Simulation summary

Calculations on Mg1 Mn1 Ni1 O12 Ti4 Zn1 [P1] with r2SCAN+U yield a calculated least direct gap of 2.46 eV. Calculations on H1 O3 P1 Tl1 [P2₁/c] with DFT-HSE06 yield a calculated least direct gap of 4.51 eV, a density of 4.83 g/cm³ and an energy above competing phases of 43 meV/atom. Calculations on Ag2 Be1 S4 Sn1 [I4̄2m] with DFT-HSE06 yield a calculated least direct gap of 1.46 eV. Calculations on Ag2 Cs2 Te4 Zr1 [C222] with DFT-HSE06 yield a calculated least direct gap of 2.32 eV. With DFT-HSE06, we obtain for MgZn2Te3 [Imm2] a calculated least direct gap of 2.56 eV. With DFT-HSE06, we obtain for Gd2 O7 Si2 [P2₁/c] a calculated least direct gap of 6.43 eV and a calculated band gap with spin-orbit coupling of 6.27 eV. With DFT-HSE06, we obtain for low-pressure Mg₃BN₃ a calculated least direct gap of 2.56 eV. Calculations on double perovskite Sr₂CaWO₆ [P2₁/c] with DFT-HSE06 yield a calculated least direct gap of 4.72 eV. Measurements on it find an optical gap of 3.6 eV (at room temperature, from the onset of optical absorption). With DFT-HSE06, we obtain for Ba3 O6 Se1 [R3̄] a calculated least direct gap of 4.67 eV and a calculated band gap with spin-orbit coupling of 4.67 eV. Calculations on Cu1 Ga1 Te4 Zn2 [I4̄2m] with DFT-HSE06 yield a calculated least direct gap of 1.70 eV. Calculations on As1 Rh1 Se1 [P2₁3] with DFT-HSE06 yield a calculated least direct gap of 1.95 eV. Calculations on Li8As2Se [Immm] with DFT-HSE06 yield a calculated least direct gap of 1.84 eV and a calculated band gap with spin-orbit coupling of 1.82 eV. Calculations on Ag1 Cu1 Ge1 Te4 Zn1 [I4̄] with DFT-HSE06 yield a calculated least direct gap of 0.42 eV, a calculated band gap with spin-orbit coupling of 0.19 eV, a density of 5.84 g/cm³ and an energy above competing phases of 20 meV/atom. With DFT-HSE06, we obtain for spinel CdIn₂S₄ a calculated least direct gap of 2.34 eV. In the lab, it shows a smallest direct gap of 2.5 eV (300 K, reflectivity). With DFT-HSE06, we obtain for Al1 Ga2 In1 O6 [Pna2₁] a calculated least direct gap of 4.22 eV, a calculated band gap with spin-orbit coupling of 4.22 eV, a density of 5.77 g/cm³ and an energy above competing phases of 34 meV/atom. Calculations on MgCd2S3 [Cmc21] with DFT-HSE06 yield a calculated least direct gap of 2.94 eV.